Simulation summary

rigid-ion Morse (force field) gives scandium orthoaluminate (Imma) a shear modulus (VRH average) of 93.86 GPa, a VRH-averaged elastic modulus E of 245.6 GPa, a total energy with respect to the I4/mcm structure of -129.0 meV per atom, a Poisson's ratio νH in the Hill approximation of 0.308, a polycrystalline longitudinal sound velocity of 9.133 km s⁻¹ and a polycrystalline transverse sound velocity of 4.809 km s⁻¹. In experiments on ScAlO3 (Pnma), the longitudinal speed of sound is 9.25 km/s (polycrystal, bulk density 4.15 g/cm3). In experiments on ScAlO3 (perovskite, Pnma), the shear modulus is 140 GPa (isotropic aggregate value) and the transverse speed of sound is 5.72 km/s (isotropic aggregate).

DFT-PBEsol gives TaVRu2 (P4/mmm) a ΔHf of -0.27 eV per atom.

optB88-vdW predicts that Li5AgO2S (P4/mmm) (-1.5% uniaxial strain along [100]) has a volume of 13.5 Å³ per atom.

DFT-PBE gives tellurium-I a bulk modulus B of 22 GPa. Experiment gives it a bulk modulus of 23 GPa (measurement temperature between 1 and 300 K).

TPSS gives Li5PS4Cl2 (Amm2) (+1.5% uniaxial strain along [010]) a conduction-band effective mass of 1.24 mₑ.

AM05 gives Cu2CdSnTe2S2 (Fmm2) (+1% biaxial strain in the (001) plane) a volume of 25.3 Å³ per atom.

PET-OMat-S (machine-learned potential) predicts that magnesium tin nitride (P3m1) (on the lattice of MgGeN2) has a wavenumber of the lowest-lying optical phonon at the Brillouin zone centre (negative if imaginary) of 99.51 cm⁻¹.

DFT-PBE gives V3Ni2Ge (Fd-3m) a lattice parameter along the a axis of 10.77 Å.

DFT (LDA) predicts that D022 VNi3 (at 3 GPa) has a density of states within about 0.2 eV of the Fermi energy of 0.636 states/eV per atom and an average electron speed at the Fermi level of 2.838 10⁵ m/s.

DFT-PBE predicts that antifluorite Rb2Se (Fm-3m) (+2.4% biaxial strain in the (110) plane) has a wavenumber of the lowest-lying optical phonon at the Brillouin zone centre (negative if imaginary) of 70.00 cm⁻¹, an average electronic part of the relative permittivity of 3.333 and a zero-frequency electronic refractive index (directional average) of 1.826.

DFT (LDA) predicts that AgCu (P3m1) (-2.25% biaxial strain in the (11-20) plane) has a density of states within about 0.2 eV of the Fermi energy of 0.269 states/eV per atom, an average electron speed at the Fermi level of 11.39 10⁵ m/s and a ⟨σ∥⟩ (tension positive) of -3.065 GPa.

GW (G0W0 from PBE) gives InAlPSb (Pmm2) a computed lowest direct bandgap of 0.576 eV.

MACE-MPA-0 (machine-learned potential) predicts that CuMnS2 (R-3m) has a C44 of 21.33 GPa, a Γ-point frequency of the computational cell's topmost phonon branch of 399.7 cm⁻¹, a Poisson's ratio νH in the Hill approximation of 0.285, a polycrystalline longitudinal sound velocity of 4.806 km s⁻¹, a polycrystalline transverse sound velocity of 2.637 km s⁻¹ and a Debye temperature derived from elastic moduli of 342.6 K.

DFT-PBEsol predicts that Pd4Se3S5 (R3) has a volume of 17.8 Å³ per atom.

DFT-PBE predicts that TaCo (Pm-3m) (remark: not the ground state) has a magnetic moment per atom of 0.87 Bohr magnetons per atom.

HSE03 predicts that Al2ScN3 (P3m1) (+4.5% uniaxial strain along [1-100], other dimensions held) has a computed bandgap energy of 4.14 eV.

DFT-PBE gives Cd4ZnTe5 (Imm2) (-3% biaxial strain in the (001) plane) a computed bandgap energy of 0.60 eV. As measured, Cd0.8Zn0.2Te (alloy, F-43m) has an optical gap of 1.57 eV (300 K, transmission cut-on energy, optical transmission).

DFT-PBE gives Mn3Ir2Al3 (P-6m2) (+2% uniaxial strain along [0001]) a volume of 15.5 Å³ per atom.

DFT-PBE gives Hf3ZrN2 (Amm2) a volume of 15.7 Å³ per atom.

DFT-PBEsol gives a sheet of MgCdCl4 (+1% uniaxial strain in its plane, at right angles to a shortest lattice vector) a computed lowest direct bandgap of 4.275 eV.

DFT-PBEsol predicts that NaScTe2 (I4/mcm) has a conduction-band effective mass of 0.62 mₑ.

DFT-PBE gives indium metaphosphate (Cc) (-1% biaxial strain in the (001) plane) a volume of 13.7 Å³ per atom. In the lab, unstrained InP3O9 (Cc) shows a volume of 13.12 Å³/atom (diffraction).

PBE+D2 predicts that Fe2Co3Cu3 (P4mm) (+3.6% biaxial strain in the (001) plane) has a magnetic moment per atom of 1.29 Bohr magnetons per atom.

DFT (LDA) predicts that CCOC (I4/mmm) (+2% biaxial strain in the (001) plane) has a volume of 15.1 Å³ per atom. In experiments on unstrained Ca2CuO2Cl2 (I4/mmm), the volume is 15.99 Å³/atom (diffraction).